We ran r2SCAN on tetragonal gadolinium niobate and found that its largest spin moment on one atom is 6.750 μB.

When the neutral Se vacancy in SSeW in Pmma, No. 51 (24-atom cell) is calculated with HSE06+D3(BJ), the calculated widest gap near the Fermi level is 0.851 eV and the calculated gap between filled and empty levels is 0.851 eV. When SSeW (P3m1) is measured, the optical gap is 1.84 eV (film, 1 layer, photoluminescence band centre).

We ran r2SCAN on the (100) surface plane of CaGe₂MnPd in I4̄m2, No. 119 (8.3 Å film) (remark: doubtful) and found that its spin polarisation near the Fermi level is -10.13 %.

When the (111) surface plane of PuRh₃ in Pm3̄m, No. 221 (11.4 Å film) is calculated with r2SCAN, the density of states within about 0.2 eV of the Fermi level is 2.409 states/eV per atom.